DFT results

CaCuAs (P63/mmc)
functional: hybrid DFT (HSE06)
theoretical VBM–CBM gap: 0.52 eV

TlGd2CuS4 (Cmcm, #63)
functional: hybrid DFT (HSE06)
theoretical VBM–CBM gap: 1.73 eV

BiAtCl2 (C2/m)
functional: hybrid DFT (HSE06)
theoretical VBM–CBM gap: 2.93 eV

C12H14N2O7S (P-1, #2)
functional: hybrid DFT (HSE06)
theoretical VBM–CBM gap: 3.31 eV

Cs3AgSe (P21/m, #11)
functional: r2SCAN+rVV10
theoretical VBM–CBM gap: 0.10 eV

RbTl2ClF2 (P21/m)
functional: hybrid DFT (HSE06)
theoretical VBM–CBM gap: 3.78 eV

La3SnTe2 (C2/c)
functional: hybrid DFT (HSE06)
theoretical VBM–CBM gap: 0.00 eV

Ni2Si (dinickel silicide) (Pmmn, #59)
functional: hybrid DFT (HSE06)
theoretical VBM–CBM gap: 0.00 eV
measured: Ni2Si (Pnma): band gap = 0 eV (metallic, no gap)

AgPuO3 (Pnma, #62)
functional: hybrid DFT (HSE06)
theoretical VBM–CBM gap: 1.87 eV

CaCu4As2 (R-3m, #166)
functional: hybrid DFT (HSE06)
theoretical VBM–CBM gap: 0.00 eV

CoMo2Sb2O10 (C2/c)
functional: r2SCAN+U
theoretical VBM–CBM gap: 2.34 eV

La3TaO7 (Cmmm, #65)
functional: hybrid DFT (HSE06)
theoretical VBM–CBM gap: 5.11 eV
measured: La3TaO7 (orthorhombic weberite, Cmcm): band gap = 4.6 eV

HfTa3C2As2 (P3m1, #156)
functional: DFT (r2SCAN)
theoretical VBM–CBM gap: 0.00 eV

KPaWO6 (Imma, #74)
functional: hybrid DFT (HSE06)
theoretical VBM–CBM gap: 3.45 eV

Rb2InP2S7 (C2/m, #12)
functional: hybrid DFT (HSE06)
theoretical VBM–CBM gap: 2.96 eV
measured: Rb2InP2S7 (alpha, monoclinic P2_1/n, P21/c): band gap = 3.23 eV (powder, 300 K, UV-vis diffuse reflectance)

Co3Be2Si (P-3m1, #164)
functional: DFT (r2SCAN)
theoretical VBM–CBM gap: 0.00 eV